{"formula": "CrCuO2", "sg": "#12", "case": "P = 20 GPa", "xc": "mBJ", "largest on-site spin moment [Bohr magnetons]": 2.634, "experiment": "CrCuO2 (R-3m) at ambient pressure: ordered moment = 2.8 μB (single crystal, for Cr, 5 K, neutron diffraction)"}
{"formula": "NaLiBa2Sb2", "sg": "P-62m", "xc": "DFT (r2SCAN)", "remark": "doubtful: it includes the strain energy of another functional's geometry", "formation enthalpy [eV atom⁻¹]": -1.07}
{"formula": "fcc Ru", "xc": "rSCAN", "remark": "doubtful", "average Fermi velocity [10⁵ m/s]": 7.111}
{"formula": "Ni5IrFe2", "sg": "#139", "xc": "PBE+rVV10L", "remark": "doubtful: it includes the strain energy of another functional's geometry", "formation enthalpy [eV atom⁻¹]": -0.07}
{"formula": "Sr2HfTiO6", "sg": "Pmm2", "case": "-1% uniaxial strain along [010]", "xc": "DFT-PBEsol", "longest O bond length in the first coordination shell [angstrom]": 2.075, "strain averaged over the two transverse directions [%]": 0.281}
{"formula": "VNbZnCdO7", "sg": "#1", "case": "(001)-plane biaxial strain: -1%", "xc": "DFT-PBE", "calculated bandgap [eV]": 2.89}
{"formula": "ordered W0.5Mo0.5Te2", "case": "2D sheet, biaxial in-plane strain ε = +0.8%", "xc": "DFT-PBE", "remark": "doubtful: the k-points may have missed a band edge, or a crossing of bands", "VBM depth below vacuum [eV]": 4.78}
{"formula": "VNbO4", "sg": "Cmmm", "case": "+1% biaxial strain in the (010) plane", "xc": "DFT-PBEsol", "unit-cell edge length a [angstrom]": 6.637, "unit-cell edge length b [angstrom]": 6.634, "unit-cell parameter c [angstrom]": 2.980, "volumetric mass density [g/cm³]": 5.261, "mean nearest-neighbour distance [angstrom]": 1.982, "shortest V–neighbor distance in the first coordination shell [angstrom]": 1.974}
{"formula": "Al5Cu3", "sg": "#6", "case": "uniaxial strain ε = -1% along [100]", "xc": "DFT-PBE", "average volume per atom [Å^3/atom]": 14.4}
{"formula": "Re4Se3Te5", "sg": "Pm", "xc": "rev-vdW-DF2", "formation enthalpy [eV atom⁻¹]": 0.01}
{"formula": "Cd3Mg2S4Te", "sg": "#119", "xc": "DFT-PBEsol", "remark": "doubtful", "mean clamped-ion dielectric constant": 5.973, "n∞ (orientational average)": 2.444}
{"formula": "anatase TiO2", "sg": "I41/amd", "case": "+2% uniaxial strain along [001], other dimensions held", "xc": "GFN1-xTB (tight binding)", "remark": "without LO-TO splitting", "highest optical phonon frequency at Γ [cm^-1]": 527, "experiment": "unstrained TiO2 (anatase, I41/amd): highest zone-centre phonon = 639 cm⁻¹ (powder, Raman)"}